First-principles data

At the LDA level, silver antimony diselenide (AgSbSe₂) (P3m1, No. 156) shows a volume per atom of 28.0 A^3/atom.
According to PBEsol, Cl₃HRb₄ (P4/mmm, No. 123) has a volume per atom of 33.4 A^3/atom.
According to PET-OMat-S (machine-learned potential), InLi₂Mg (Fm3̄m, No. 225) has a volume per atom of 18.9 A^3/atom.
According to PBEsol, Cs2TiBrI5 (I4mm) has a volume per atom of 39.5 A^3/atom.
According to MACE-MPA-0 (machine-learned potential), disodium disilicate (Na₂Si₂O₅) (Ccc2, No. 37) has a volume per atom of 14.2 A^3/atom. In the lab, Na2Si2O5 (P21/c) shows a volume of 12.80 Å³/atom (diffraction).
According to vdW-DF-cx, Ba₂LaO₆Ru (C2/m, No. 12) has a volume per atom of 15.6 A^3/atom. In the lab, Ba2LaO6Ru (P-1) shows a volume of 15.59 Å³/atom (diffraction).
According to PBEsol, CuS₃Ta (Pnma, No. 62) (-1% equibiaxial strain in (001)) has a volume per atom of 18.9 A^3/atom. As measured, unstrained CuS3Ta (Pnma) has a volume of 19.80 Å³/atom (diffraction).
According to rev-vdW-DF2, ordered SnS₀.₅Se₀.₅ (Amm2, No. 38) (-2% equibiaxial strain in (001)) has a volume per atom of 24.7 A^3/atom.
At the vdW-DF-cx level, AsGa₄N₃ (P4̄3m, No. 215) shows a volume per atom of 14.3 A^3/atom.
According to PBE, Ba2SnTiO6 (P4/mmm) (started as Pmmm) has a volume per atom of 13.7 A^3/atom.
According to r²SCAN, PdSi₄Ti₃ (Pm, No. 6) (-2% equibiaxial strain in (001)) has a volume per atom of 14.7 A^3/atom.
According to PBEsol, Bi₂O₆PbSn (R32, No. 155) (at 2.5 gigapascals) has a volume per atom of 16.1 A^3/atom.
At the r²SCAN+rVV10 level, C₅HfNb₄ (R3̄m, No. 166) (+1.2% equibiaxial strain in (0001)) shows a volume per atom of 11.6 A^3/atom.
At the PBE+D3(BJ) level, ordered SbAsSe₁.₅Te₁.₅ (Pm, No. 6) shows a volume per atom of 27.6 A^3/atom.
According to WC, CsCl-type cobalt monosilicide (Pm3̄m, No. 221) has a volume per atom of 10.5 A^3/atom.
At the PBEsol level, cubic strontium titanium trioxide (Pm3̄m, No. 221) (+2.4% [111] uniaxial strain) shows a volume per atom of 11.9 A^3/atom. Experimentally, unstrained SrTiO3 (Pm-3m) has a volume of 11.91 Å³/atom (diffraction).
At the AM05 level, Ba₂O₆ScTa (P4/mmm, No. 123) shows a volume per atom of 13.9 A^3/atom.
According to PBEsol, ordered Mg₀.₅Zn₀.₅HfO₃ (R3, No. 146) has a volume per atom of 11.4 A^3/atom.
According to PBEsol, F₂GeN₂V (Pm, No. 6) has a volume per atom of 11.6 A^3/atom.
According to SevenNet-0+D3(BJ) (machine-learned potential), MgO (F-43m) has a volume per atom of 12.0 A^3/atom. When MgO (Fm-3m) is measured, the volume is 9.28 Å³/atom (77 K, diffraction).
At the rev-vdW-DF2 level, B₃N₄Sb (P6̄m2, No. 187) shows a volume per atom of 11.3 A^3/atom.
According to PBE, ordered Hg₀.₅Zn₀.₅S₀.₅Se₀.₅ (R3m, No. 160) has a volume per atom of 25.1 A^3/atom.
According to r²SCAN, C₂HfTa (Cm, No. 8) (-1% equibiaxial strain in (001)) has a volume per atom of 11.5 A^3/atom.
According to PBE+U, Ba₂GaO₆V (Fm3̄m, No. 225) has a volume per atom of 12.7 A^3/atom.
At the CHGNet 0.3.0 (machine-learned potential) level, Al₂LaLuO₆ (R3, No. 146) (+0.5% equibiaxial strain in (0001)) shows a volume per atom of 10.8 A^3/atom.
According to rev-vdW-DF2, zinc-blende silver monochloride has a volume per atom of 27.0 A^3/atom. In experiments on AgCl (Fm-3m), the volume is 21.33 Å³/atom (diffraction).
According to PBE, tetragonal calcium titanium trioxide perovskite (+1.5% [100] uniaxial strain) has a volume per atom of 11.5 A^3/atom. Experiment gives unstrained CaTiO3 (I4/mcm) a volume of 11.76 Å³/atom (298 K, diffraction).
According to SevenNet-0 (machine-learned potential), Ag₂CuSn (Pmn2₁, No. 31) has a volume per atom of 17.8 A^3/atom.
According to PET-OMat-S (machine-learned potential), CoMn₂Ni (P4/mmm, No. 123) has a volume per atom of 12.0 A^3/atom.
According to PET-MAD-S 1.6 (machine-learned potential), MgSO4 (Cmcm) has a volume per atom of 11.0 A^3/atom. As measured, MgSO4 (Cmcm) has a volume of 10.96 Å³/atom (4 K, diffraction).
At the PBE level, zinc-blende yttrium(III) nitride shows a volume per atom of 18.4 A^3/atom. When YN (Fm-3m) is measured, the volume is 14.50 Å³/atom (diffraction).
At the bond-order (force field) level, zinc-blende GaAs (F-43m) (-1% biaxial strain in the (110) plane) shows a volume per atom of 22.4 A^3/atom. When unstrained GaAs (F-43m) is measured, the volume is 22.59 Å³/atom (diffraction).